β-Li3TaO4 in C2/c / revTPSS / calculated smallest direct gap 4.736 eV [measured: smallest direct gap 4.85 eV (diffuse reflectance)]
Ba2BiBr in R-3m / AM05 / calculated smallest direct gap 1.032 eV
CsAgO in I4/mmm, constrained to the CsAuO lattice / DFT-PBEsol / calculated smallest direct gap 1.442 eV
CO2 in P42/mnm, 1 GPa / CAM-B3LYP / calculated smallest direct gap 12.03 eV
AlGaSb2O8 in Cm / DFT-PBEsol / calculated smallest direct gap 1.917 eV
CTe2 in Pbcn / DFT-r2SCAN / calculated smallest direct gap 1.193 eV
Sr4N2BrI in R-3m / DFT-HSE06 / calculated smallest direct gap 2.931 eV
MgZn3Hg2Te6 in C2, biaxially strained by -0.8% in the (001) plane / DFT-HSE06 / calculated smallest direct gap 1.516 eV / energy relative to the unstrained cell 0.715 meV/atom / mean in-plane stress, positive in tension -0.428 GPa